Simulation summary

| Formula | Space group | Method | Result | observed |
|---|---|---|---|---|
| cubic EuHg | Pm-3m | DFT (r2SCAN) | maximum local spin magnetic moment μ_spin within a sphere 6.94 μB | - |
| Ca2FeAl2Si3O12(OH) | P21/m | r2SCAN+U | maximum local spin magnetic moment μ_spin within a sphere 3.94 μB | - |
| spinel ZnCr2O4 | - | r2SCAN+U | maximum local spin magnetic moment μ_spin within a sphere 2.43 μB; energy change from the most favourable altermagnetic order to the most favourable competing order -2.2 meV per magnetic atom | - |
| orthorhombic OsCl2F2 | Cmmm | r2SCAN+rVV10 | maximum local spin magnetic moment μ_spin within a sphere 0.90 μB | - |
| cubic V6FeGe | Pm-3 | DFT (r2SCAN) | maximum local spin magnetic moment μ_spin within a sphere 1.79 μB | - |
| tetragonal RbK2Mn2F7 | I4/mmm | r2SCAN+U | maximum local spin magnetic moment μ_spin within a sphere 4.22 μB | - |
| rhombohedral RbFe(SeO3)(SeO4) | R-3m | r2SCAN+U | maximum local spin magnetic moment μ_spin within a sphere 3.99 μB | - |
| monoclinic RbK2HgF6 | P21/c | DFT (r2SCAN) | maximum local spin magnetic moment μ_spin within a sphere 0.34 μB; energy change from the most favourable altermagnetic order to the most favourable competing order -0.7 meV per magnetic atom | - |
| ScZrV2O6 | P1 | r2SCAN+U | maximum local spin magnetic moment μ_spin within a sphere 2.07 μB | - |
| Fe3N | C2221 | DFT (r2SCAN) | maximum local spin magnetic moment μ_spin within a sphere 2.55 μB; energy change from the most favourable altermagnetic order to the most favourable competing order -149 meV per magnetic atom | Fe3N (P6322): ordered moment = 2.2 μB (powder, for Fe, 4.2 K, time-of-flight neutron diffraction) |
| tetragonal Ba2PdIrO6 | I4/m | DFT (r2SCAN) | maximum local spin magnetic moment μ_spin within a sphere 1.02 μB | - |
| BaFe2CmO5 | P4/mmm | r2SCAN+U | maximum local spin magnetic moment μ_spin within a sphere 6.51 μB | - |